{"formula": "TaTiVMo5", "sg": "I4mm", "xc": "PET-OMat-S (machine-learned potential)", "volume [Å³ per atom]": 15.7}
{"formula": "tetragonal Mn2AlSi", "sg": "I4/mmm, tetragonal", "case": "no spin", "xc": "PBEsol", "volume [Å³ per atom]": 11.3}
{"formula": "tetragonal GePb4C4Sn", "sg": "I-4, tetragonal", "xc": "PET-OMat-S (machine-learned potential)", "volume [Å³ per atom]": 20.8}
{"formula": "Ca6Cd2N", "sg": "Fm-3m", "xc": "MACE-MPA-0 (machine-learned potential)", "volume [Å³ per atom]": 28.9}
{"formula": "tetragonal Cu4Zn3", "sg": "I4/mmm, tetragonal", "xc": "r2SCAN", "volume [Å³ per atom]": 12.4}
{"formula": "trigonal sodium titanium disulfide", "sg": "P-3m1, trigonal", "case": "at 10 GPa", "experimental value": "NaTiS2 (R-3m) at ambient pressure: volume = 17.87 Å³/atom (diffraction)", "xc": "SCAN+rVV10", "volume [Å³ per atom]": 16.0}
{"formula": "tetragonal ordered Ga0.8Al0.2P", "sg": "I-4m2, tetragonal", "case": "at 6 GPa", "xc": "optB88-vdW", "volume [Å³ per atom]": 19.4}
{"formula": "hexagonal Sr2PtCu", "sg": "P63/mmc, hexagonal", "xc": "r2SCAN+SOC", "volume [Å³ per atom]": 32.1}